PBEsol gives Nb2 Ti6 V1 Zn3 [Cmmm, No. 65] (-1.2% biaxial strain parallel to (001)) a cell volume per atom of 15 Å3/atom.
HISS+SOC predicts that Ru3 Zn1 [I4/mmm, No. 139] has a density of states N(E) averaged over approximately E_F ± 0.2 eV of 0.767 states/eV per atom and a ⟨v_F⟩ of 5.425 10⁵ m/s.
rMS-RPBEl predicts that BaSr5Mg2Ag4 [I4/mmm] has a density of states N(E) averaged over approximately E_F ± 0.4 eV of 0.766 states/eV per atom.
HSE06 gives C1 Ga1 Ti3 [Pm-3m, No. 221] a cell volume per atom of 14 Å3/atom.
When Hf1 O2 (monoclinic, P21/c) is measured, the smallest direct gap is 5.61 eV (powder, 300 K, diffuse reflectance). TPSSh predicts that Hf1 O2 [C2/m, No. 12] has a theoretical smallest direct gap of 6.015 eV.
r2SCAN gives Al4 As1 Bi3 [Pmm2, No. 25] a cell volume per atom of 30 Å3/atom.
PBEsol predicts that GaSH [P-6m2] has a density of states N(E) averaged over approximately E_F ± 0.2 eV of 0.300 states/eV per atom and a ⟨v_F⟩ of 7.245 10⁵ m/s.
r2SCAN+rVV10 gives Mo3 S5 Se3 Ti1 [P3m1, No. 156] (remark: without LO-TO splitting) a maximum zone-center phonon frequency (no LO-TO splitting) of 412 cm⁻¹.
PBEsol predicts that Ca2 Ni2 Rh1 [Immm, No. 71] has a resistivity ρ at 300 K of 13 μΩ·cm.
DD-r2SCANH predicts that AgBTeSe [I212121] has a theoretical band gap E_g of 2.0 eV.
LAK gives AlB2-type ZrB2 [P6/mmm, No. 191] a density of states N(E) averaged over approximately E_F ± 0.2 eV of 0.099 states/eV per atom.
HSE06 predicts that Ge1 Sb4 Sn1 Zn2 [I-4, No. 82] has a theoretical band gap E_g of 0.5 eV.
LDA gives Ag1 Ba4 Li3 Sb4 [Imm2, No. 44] (remark: doubtful: it includes the strain energy of another functional's geometry) an enthalpy of formation of -0.9 eV/atom.
PBEsol predicts that Sr5MgO6 [C2/m] (+3% biaxial strain in the (100) plane) (remark: without LO-TO splitting) has a maximum zone-center phonon frequency (no LO-TO splitting) of 433 cm⁻¹.
PBEsol gives Ag1 Sb1 Sn1 [F-43m, No. 216] a cell volume per atom of 25 Å3/atom.
LDA gives Br2 Cl1 Y1 [C2/m, No. 12] (+2.25% biaxial strain parallel to (001)) a strain energy E_s of 3.442 meV per atom and a ⟨σ_∥⟩ (tension positive) of 0.760 GPa.